DFT results

PBE+U gives Ca3GdCoO6 (No. 167) a formation energy of -2.94 eV per atom.
r2SCAN predicts that titanium monosilicide (TiSi) (No. 65) (+3% biaxial strain parallel to (001)) has a volume of 14.9 Å³ per atom.
HSE06@PBE gives Sn4S7Se (R3m) (-1.6% biaxial strain in the (10-10) plane) a theoretical band gap of 1.49 eV.
optB86b-vdW predicts that Si2CGe (R3m) has a formation energy of 0.36 eV per atom.
PBE predicts that La2FeCoSi2 (No. 115) (remark: doubtful: it includes the strain energy of another functional's geometry) has a formation energy of -0.64 eV per atom.
SevenNet-l3i5 (machine-learned potential) predicts that willemite-II silicon nitride has a bulk modulus of 251 GPa. As measured, Si3N4 (P63/m) has a bulk modulus of 259 GPa (single crystal, from elastic constants measured by Brillouin scattering).
PBEsol predicts that omega-Zr (P6/mmm) has an elastic Debye temperature of 297.5 K. When it is measured, the Debye temperature is 306.1 K (polycrystal, from elastic constants, from ultrasonic speeds at about 7-11 GPa).
r2SCAN gives molybdenum digermanide (MoGe2) (No. 62) a lattice constant a of 6.352 Å, a lattice constant b of 3.461 Å, a lattice constant c of 8.579 Å, a density of 8.496 g/cm³, a mean distance to the nearest neighbour of 2.592 Å and a shortest distance from Ge to its first shell of neighbours of 2.535 Å. As measured, it has a = 6.343, b = 3.451, c = 8.582 Å (diffraction, on the paper's own axes). As measured, MoGe2 (β, MoSi2 type, I4/mmm) has a density of 8.91 g/cm³ (X-ray).